Formula & Symmetry & System & lab value & Method & Remark & Result \\
\hline
tetragonal Cd₆S₃Se₂Te & P4/mmm & at 2 GPa & - & CHGNet 0.3.0 (machine-learned potential) & - & mean atomic volume 23.1 Å³ per atom \\
Cu2GaAlO4 & P2/m & - & - & GW (G0W0@PBE) & - & calculated direct band gap 2.658 eV \\
hexagonal NbPBr & P6̄m2 & - & - & PBE+D3(BJ) & - & mean atomic volume 19.3 Å³ per atom \\
A15 Nb3Pt & Pm-3n & - & - & DFT-PBEsol & without LO-TO splitting & top zone-centre optical mode 272 cm⁻¹ \\
monoclinic Hf₂Ti₂Si₃Ge & Pm & - & - & PET-MAD-S 1.6 (machine-learned potential) & - & Voigt–Reuss–Hill shear modulus 87.35 GPa; Young's modulus (Voigt–Reuss–Hill average) 215.5 GPa \\
rhombohedral CrFe₃O₆ (chromium iron oxide) & R3 & - & - & DFT-PBE & - & harmonic average of the effective mass of holes over crystal directions 2.254 m0; highest spin moment of any atom 3.660 μ_B \\
tetragonal Ga₅N₄Sb & I4̄m2 & - & - & GFN1-xTB (tight binding) & doubtful: it relaxed to a cell whose proportions differ from the given one's by over 8% & lowest zone-centre optic mode frequency (negative when imaginary) 29.68 cm⁻¹ \\
trigonal In₂GaAlN₄ (indium gallium aluminum nitride) & P3m1 & - & - & HSEsol & - & calculated direct band gap 1.349 eV \\
cubic CsPbCl₃ & Pm3̄m & - & volume 35.22 Å³/atom (diffraction) & DFT-PBE & - & mean atomic volume 38.3 Å³ per atom \\
TaMo & Pm-3m & +1.5% biaxial strain in the (111) plane, other dimensions held & - & EAM (force field) & without LO-TO splitting & top zone-centre optical mode 171 cm⁻¹ \\
rhombohedral VWCN & R3m & +2% uniaxial strain along [0001], other dimensions held & - & DFT-PBEsol & - & density of electronic states g(E) within roughly 0.2 eV on either side of the Fermi level 0.430 states/eV per atom; ⟨v_F⟩ 4.602 10⁵ m/s; E_strained − E_unstrained 4.615 meV atom⁻¹; uniaxial normal stress (compression negative) 8.029 GPa \\
orthorhombic Ag₅CdSn₂ intermetallic & Pmm2 & -1% uniaxial strain along [100] & - & vdW-DF-cx & - & mean atomic volume 18.9 Å³ per atom \\
tetragonal Zr₅SiN₈ & I4̄ & - & - & PBE0@PBE & - & calculated direct band gap 3.255 eV \\
orthorhombic SnGeS₂ & Cmc2₁ & - & - & DFT (LDA) & - & average electron effective mass 0.31 m0 \\
monoclinic WMo₂ intermetallic & C2/m & +3.6% shear strain between [010] and [001] & - & DFT-r2SCAN & - & density of electronic states g(E) within roughly 0.2 eV on either side of the Fermi level 0.496 states/eV per atom; E_strained − E_unstrained 9.835 meV atom⁻¹; shear stress τ 5.530 GPa \\
trigonal Se & - & at 1.5 GPa & Se (P3121) at ambient pressure: volume 27.26 Å³/atom (diffraction) & PET-MAD-S 1.6+D3(BJ) (machine-learned potential) & - & mean atomic volume 25.0 Å³ per atom \\
orthorhombic Ta₂WMoP₄ (tantalum tungsten molybdenum phosphide) & Pmm2 & - & - & PET-OMAD-S (machine-learned potential) & without LO-TO splitting & top zone-centre optical mode 422 cm⁻¹ \\
cubic KRbMn₂F₆ (potassium rubidium manganese fluoride) & Fm3̄m & - & - & rSCAN & doubtful: it includes the strain energy of another functional's geometry & ΔH_f -3.03 eV atom⁻¹ \\
Fe7Co & Cmmm & - & - & EAM (force field) & - & Voigt–Reuss–Hill shear modulus 78.00 GPa; Young's modulus (Voigt–Reuss–Hill average) 203.8 GPa; Poisson's ratio ν_H in the Hill approximation 0.306; longitudinal sound speed in the polycrystalline material 5.901 km/s; transverse sound velocity v_t of the polycrystalline aggregate 3.119 km/s; θ_D from elastic constants 457.9 K \\
3R-MoS2 & R3m & at 6 GPa & MoS2 (P63/mmc) at ambient pressure: highest zone-centre phonon 470 cm⁻¹ (300 K, infrared reflectivity) & PET-MAD-S 1.6+D3(BJ) (machine-learned potential) & without LO-TO splitting & top zone-centre optical mode 454 cm⁻¹ \\
orthorhombic OsCoSi₄ (osmium cobalt silicide) & Cmce & - & - & DFT-PBE & - & highest spin moment of any atom 0.000 μ_B \\
monoclinic WVN₂ (tungsten vanadium nitride) & C2/c & - & - & PET-OMat-S (machine-learned potential) & - & lowest zone-centre optic mode frequency (negative when imaginary) -68.27 cm⁻¹ \\
rhombohedral Pb₂SnMg₂S₅ (lead tin magnesium sulfide) & R3m & - & - & DFT-PBEsol & - & mean atomic volume 22.0 Å³ per atom \\
monoclinic ZnSnGe₂O₇ & C2 & - & - & DFT-r2SCAN & - & harmonic average of the effective mass of holes over crystal directions 2.339 m0 \\
trigonal Cr₂MoO₉ (chromium molybdenum oxide) & P3̄m1 & on the lattice of W2MoO9 & - & DFT-PBE & - & net magnetic moment μ 0.05 μB per atom \\
monoclinic KFeCr₂O₈ (potassium iron chromium oxide) & C2/m & -2% biaxial strain in the (001) plane & - & DFT-PBE & doubtful & average electron effective mass 1.08 m0 \\
Fe2B2Si & Cmcm & - & - & DFT-PBE & - & net magnetic moment μ 0.49 μB per atom \\
Pb2ZrRuO6 & P4mm & at 7.5 GPa & - & DFT-PBEsol & - & lattice parameter a 5.641 Å; length of lattice vector c 3.982 Å; crystal density 9.207 g/cc; average nearest-neighbor distance ⟨d_NN⟩ 2.094 Å; ⟨d⟩ from the Ru site to its 6 NNs 1.959 Å \\
θ-TaN & P6̄m2 & - & volume 10.78 Å³/atom (diffraction) & DFT-PBEsol & - & mean atomic volume 10.6 Å³ per atom \\
MnFe2CoNi8 & Pmm2 & - & - & MEAM (force field) & without LO-TO splitting & top zone-centre optical mode 305 cm⁻¹ \\
orthorhombic Hg₃SeTe₂ & C222₁ & - & - & DFT-r2SCAN & - & configurational energy (I4̄m2 ordering taken as zero) -2.770 meV atom⁻¹ \\
Sc2TaNbO8 & C2 & - & - & DFT-r2SCAN & - & average electron effective mass 2.50 m0 \\